Computed values

compound  space group  method  average volume per atom [Å³/atom]  measured
Lu17MnAl6O36  P1  DFT (r2SCAN)  12.2  -
Mn6Fe7  I4/mmm  DFT (r2SCAN)  12.9  -
ZnGa2GeO6  R3  DFT (r2SCAN)  9.8  -
AsSe2S  P1  vdW-DF-cx  26.1  -
MgMnHf2O6  R3  r²SCAN+U  11.8  -
La8CrV7O32  P1  hybrid DFT (HSE06)  13.9  -
LaIr2P  Cmcm  DFT (r2SCAN)  18.4  -
Mg2HfS4  Pnma  DFT (r2SCAN)  21.9  -
Bi25GaO39  P1  DFT (r2SCAN)  16.5  -
LuNi4B  P6/mmm  DFT (r2SCAN)  11.8  -
BaNi12B6  R-3m  DFT (LDA)  9.9  volume 10.65 Å³/atom (diffraction)
Heusler Co2TiGa  -  DFT (r2SCAN)  12.3  volume 12.50 Å³/atom (diffraction)
TaMnPt2  P4/mmm  DFT (r2SCAN)  15.5  -
Nd3Ru2B2N3  I4/mmm  DFT (r2SCAN)  14.2  -
Ag16BiAl15Se8S24  P1  r²SCANh  22.4  -
CdGa2SnP4  I-42m  HSE06+D3  22.0  -